As, nanosheet by rev-vdW-DF2 (remark: without LO-TO splitting) -> highest optical phonon frequency at Γ 305 1/cm
trigonal NiAl2 (P-3m1), uniaxial strain ε = -0.8% along [0001] by PET-MAD-S 1.6 (machine-learned potential) (remark: without LO-TO splitting) -> highest optical phonon frequency at Γ 387 1/cm
tetragonal SiGe5 (I-4m2), external pressure of 1.5 GPa by Tersoff (force field) (remark: without LO-TO splitting) -> highest optical phonon frequency at Γ 443 1/cm
cubic perovskite PbHfO3 by AM05 (remark: without LO-TO splitting) -> highest optical phonon frequency at Γ 571 1/cm
8H-ZnS, biaxially strained by -4.5% in the (0001) plane by GGA-PBEsol (remark: without LO-TO splitting) -> highest optical phonon frequency at Γ 367 1/cm; vs experiment: unstrained ZnS (F-43m): highest zone-centre phonon = 276.9 cm⁻¹ (inelastic neutron scattering at room temperature)
monoclinic CuScW2O8 (P2) by SevenNet-0 (machine-learned potential) (remark: without LO-TO splitting) -> highest optical phonon frequency at Γ 794 1/cm
rhombohedral Zn2LaSbO6 (R-3) by MACE-MPA-0 (machine-learned potential) (remark: without LO-TO splitting) -> highest optical phonon frequency at Γ 638 1/cm
Ga2AlNAs2 (Pm) by GGA-PBE (remark: without LO-TO splitting) -> highest optical phonon frequency at Γ 527 1/cm
tetragonal CeRu2Si2 (I4/mmm), biaxially strained by -0.5% in the (001) plane by SevenNet-0 (machine-learned potential) (remark: without LO-TO splitting) -> highest optical phonon frequency at Γ 348 1/cm
gray antimony (Sb), biaxially strained by +2.25% in the (0001) plane by GGA-PBEsol (remark: without LO-TO splitting) -> highest optical phonon frequency at Γ 129 1/cm; vs experiment: unstrained Sb (A7 (Sb-I), R-3m): highest zone-centre phonon = 149.8 cm⁻¹ (300 K, Raman spectroscopy)
orthorhombic CoVO4 (Cmmm) by SevenNet-0 (machine-learned potential) (remark: without LO-TO splitting) -> highest optical phonon frequency at Γ 684 1/cm
rhombohedral Al2S3 (R-3c), under biaxial strain of +3% in the (0001) plane, other dimensions fixed by GGA-PBE (remark: without LO-TO splitting) -> highest optical phonon frequency at Γ 370 1/cm